First-principles data

## orthorhombic Sr3BiO3Cl3 [Pnma, #62]
DFT-r2SCAN results
remark: without LO-TO splitting
highest optical phonon frequency at Γ: 621 cm⁻¹

## monoclinic CsMnGa2(PO4)3·2H2O [C2/c, #15]
r²SCAN+U results
remark: without LO-TO splitting
highest optical phonon frequency at Γ: 3565 cm⁻¹

## tetragonal Ba-Zn-Bi compound BaZnBi2 [I4/mmm, #139]
r²SCAN+rVV10 results
remark: has imaginary modes; without LO-TO splitting
highest optical phonon frequency at Γ: 165 cm⁻¹

## monoclinic Ag2HgGeSe2S2 [C2, #5]
r²SCAN+rVV10 results
remark: without LO-TO splitting
highest optical phonon frequency at Γ: 376 cm⁻¹

## orthorhombic BaB2Se4 [Cccm, #66]
r²SCAN+rVV10 results
remark: without LO-TO splitting
highest optical phonon frequency at Γ: 715 cm⁻¹

## triclinic BaPdF5 (barium palladium fluoride) [P-1, #2]
DFT-r2SCAN results
remark: without LO-TO splitting
highest optical phonon frequency at Γ: 600 cm⁻¹

## triclinic Mn5O9F [P1, #1]
r²SCAN+U+rVV10 results
remark: without LO-TO splitting
highest optical phonon frequency at Γ: 641 cm⁻¹

## monoclinic Sr5MnS6 (strontium manganese sulfide) [C2/m, #12]
r²SCAN+rVV10 results
remark: without LO-TO splitting
highest optical phonon frequency at Γ: 269 cm⁻¹

## trigonal Ba6PtTi5O18 (barium platinum titanium oxide) [P3m1, #156]
DFT-r2SCAN results
remark: without LO-TO splitting
highest optical phonon frequency at Γ: 789 cm⁻¹

## orthorhombic Sr2BiGaSe5 (strontium bismuth gallium selenide) [Cmc21, #36]
r²SCAN+rVV10 results
remark: without LO-TO splitting
highest optical phonon frequency at Γ: 283 cm⁻¹

## BiPtTeO6 [P-31c]
DFT-r2SCAN results
remark: has imaginary modes; without LO-TO splitting
highest optical phonon frequency at Γ: 589 cm⁻¹

## orthorhombic BiSbTe [Pnma, #62]
r²SCAN+rVV10 results
remark: without LO-TO splitting
highest optical phonon frequency at Γ: 173 cm⁻¹

## monoclinic Ni2PdF8 (nickel palladium fluoride) [C2/m, #12]
r²SCAN+U results
remark: without LO-TO splitting
highest optical phonon frequency at Γ: 604 cm⁻¹

## tetragonal Cu2ZnTiS4 (copper zinc titanium sulfide) [I-42m, #121]
DFT-r2SCAN results
remark: without LO-TO splitting
highest optical phonon frequency at Γ: 411 cm⁻¹

## monoclinic CrP3O9 [P21/c, #14]
r²SCAN+U results
remark: without LO-TO splitting
highest optical phonon frequency at Γ: 1332 cm⁻¹

## tetragonal Sc-Cu-In compound Sc2Cu2In [P4/mbm, #127]
DFT-r2SCAN results
remark: has imaginary modes; without LO-TO splitting
highest optical phonon frequency at Γ: 245 cm⁻¹

## monoclinic Sc2Te3 (scandium telluride) [C2/m, #12]
r²SCAN+rVV10 results
remark: without LO-TO splitting
highest optical phonon frequency at Γ: 262 cm⁻¹

## trigonal Li2Pt(OH)6 [P-3, #147]
r²SCAN+rVV10 results
remark: without LO-TO splitting
highest optical phonon frequency at Γ: 3550 cm⁻¹

## triclinic AlPSe3S [P1, #1]
r²SCAN+rVV10 results
remark: without LO-TO splitting
highest optical phonon frequency at Γ: 510 cm⁻¹

## cubic double perovskite Sr2CrNbO6
r²SCAN+U results
remark: has imaginary modes; without LO-TO splitting
highest optical phonon frequency at Γ: 845 cm⁻¹

## monoclinic LiSr3IrO6 (lithium strontium iridium oxide) [C2/c, #15]
DFT-r2SCAN results
remark: without LO-TO splitting
highest optical phonon frequency at Γ: 689 cm⁻¹

## monoclinic LiCrBr4 (lithium chromium bromide) [P2/m, #10]
r²SCAN+U+rVV10 results
remark: without LO-TO splitting
highest optical phonon frequency at Γ: 320 cm⁻¹

## monoclinic BaMnGaF7 (barium manganese gallium fluoride) [C2/c, #15]
r²SCAN+U results
remark: without LO-TO splitting
highest optical phonon frequency at Γ: 549 cm⁻¹

## MgHg2CdS4 [I-42m]
r²SCAN+rVV10 results
remark: without LO-TO splitting
highest optical phonon frequency at Γ: 343 cm⁻¹

## ScAlSe3 [Ama2]
r²SCAN+rVV10 results
remark: has imaginary modes; without LO-TO splitting
highest optical phonon frequency at Γ: 408 cm⁻¹

## trigonal MgMnTeO6 [P312, #149]
r²SCAN+U results
remark: without LO-TO splitting
highest optical phonon frequency at Γ: 701 cm⁻¹

## tetragonal Ce2Ti2O5S2 [I4/mmm, #139]
PBEsol+U results
remark: has imaginary modes; without LO-TO splitting
highest optical phonon frequency at Γ: 859 cm⁻¹

## monoclinic Nb9MoO25 (niobium molybdenum oxide) [C2, #5]
r²SCAN+U results
remark: without LO-TO splitting
highest optical phonon frequency at Γ: 940 cm⁻¹

## wurtzite GaP [P63mc]
DFT-r2SCAN results
remark: without LO-TO splitting
highest optical phonon frequency at Γ: 375 cm⁻¹
lab value: GaP (zinc blende, F-43m): highest zone-centre phonon = 367 cm⁻¹ (Raman spectroscopy)

## tetragonal Ti4TaC5 (titanium tantalum carbide) [I4/m, #87]
DFT-r2SCAN results
remark: without LO-TO splitting
highest optical phonon frequency at Γ: 706 cm⁻¹

## Tl2Fe(SO4)2·6H2O Tutton salt
r²SCAN+U results
remark: without LO-TO splitting
highest optical phonon frequency at Γ: 3508 cm⁻¹

## SrB12H12 [P31c]
DFT-r2SCAN results
remark: without LO-TO splitting
highest optical phonon frequency at Γ: 2611 cm⁻¹